DFT results

Q: What does PBEsol give for Al4InP2As3 in R3m ([0001] axis strained by +2%, remaining dimensions unchanged)?
A: The electron effective mass m* is 0.33 m_e.

Q: What does PBE give for a two-dimensional crystal of Ge2SSe (isotropic in-plane strain of +2.4%)?
A: The computed minimum direct energy gap is 1.519 eV.

Task: estimate the PBE result for Sn2GeSiO8 in Cmm2 ((010) in-plane biaxial strain of -1.5%).
Answer: computed E_gap 1.5 eV

Task: estimate the PET-OMAD-S (machine-learned potential) result for NbTaP2 in Imm2 (ε_biax = +3% in the (001) plane, all other strains zero).
Answer: lowest zone-center optical phonon frequency (negative if imaginary) 141.1 cm^-1

Task: estimate the PBEsol result for CuTi in Amm2 ([100] axis strained by -3%, remaining dimensions unchanged).
Answer: D(E) averaged from about 0.2 eV below to about 0.2 eV above EF 1.008 states/eV per atom

Q: What does LDA give for 1T-platinum(IV) selenide (ε_[1-100] = -3%, uniaxial)?
A: The volume is 19 Å³ per atom.
In experiments on unstrained PtSe2 (P-3m1), the volume is 20.18 Å³/atom (diffraction).

Task: estimate the LDA result for CoFeB2 in Pmn21.
Answer: magnetic moment per atom 0.3 μB per atom

Task: estimate the MACE-MPA-0 (machine-learned potential) result for AlGa2ScS6 in R3.
Answer: volume 19 Å³ per atom

Q: What does PBEsol give for SnGe4Te5 in Cm (ε_[100] = -1.2%, uniaxial) (remark: doubtful: this method may have relaxed the cell to another structure than the given one)?
A: The computed E_gap is 0.4 eV.

Task: estimate the GFN1-xTB (tight binding) result for In7P6As in R3m.
Answer: volume 27 Å³ per atom

Task: estimate the PBE0@PBE result for Al4TeSe2S in P3m1 (constrained to the Ga4TeSe2S lattice).
Answer: computed E_gap 2.2 eV

Task: estimate the PBEsol result for HfZrSe4 in P21/m (-2% uniaxial strain along [100]).
Answer: electron effective mass m* 0.35 m_e

Task: estimate the PET-OMAD-S (machine-learned potential) result for MoWN2 in P-3m1 (ε_[1-100] = -1.5%, uniaxial).
Answer: ΔE vs. the undeformed cell 3.014 meV/atom and axial stress under uniaxial loading (tensile positive) -6.933 GPa

Task: estimate the MACE-MPA-0 (machine-learned potential) result for Al3Ag2Co in P3m1 ([1-100] axis strained by -3%, remaining dimensions unchanged).
Answer: ΔE vs. the undeformed cell 6.821 meV/atom and axial stress under uniaxial loading (tensile positive) -4.992 GPa

Q: What does LDA give for a two-dimensional crystal of HgCdI4?
A: The computed minimum direct energy gap is 1.571 eV.

Q: What does PBEsol give for TlSe-type GaInSe2 in I4/mcm ((110) in-plane biaxial strain of -1.5%)?
A: The volume is 24 Å³ per atom.

Q: What does GFN1-xTB (tight binding) give for 33R-carborundum (ε_[0001] = +1.6%, uniaxial)?
A: The computed minimum direct energy gap is 3.020 eV.
Measurements on unstrained SiC (cubic, F-43m) find a smallest direct gap of 6.0 eV (300 K).

Q: What does PBE give for Cr3Te4 in C2/m (-1% biaxial strain in the (010) plane)?
A: The volume is 24 Å³ per atom.

Q: What does PBEsol give for CuAu-I-type Ga2AsSb ((001) in-plane biaxial strain of +2.4%)?
A: The lowest zone-center optical phonon frequency (negative if imaginary) is 60.07 cm^-1.

Task: estimate the PBE result for Pr3Ni2Au6Ge3 in Pnnm.
Answer: E_form -0.5 eV/atom

Task: estimate the PET-OMAD-S (machine-learned potential) result for TiZr3O8 in P-4m2 (pressure: 10 GPa).
Answer: volume 10 Å³ per atom

Task: estimate the HSE06@PBE result for BaPbZr2O6 in P4/mmm (-0.5% biaxial strain in the (001) plane).
Answer: computed minimum direct energy gap 4.898 eV

Q: What does r2SCAN give for MgCdZn8Se10 in P3m1 (+3% biaxial strain in the (10-10) plane, other dimensions held)?
A: The mean nearest-neighbour (NN) spacing is 2.513 Å, the shortest Se–neighbor distance in the first coordination shell is 2.501 Å and the largest Se–ligand distance in the first coordination shell is 2.715 Å.

Task: estimate the PBE result for Co2Ag2AlAs in P3m1 (+3% uniaxial strain along [0001]).
Answer: average lateral strain -0.737 %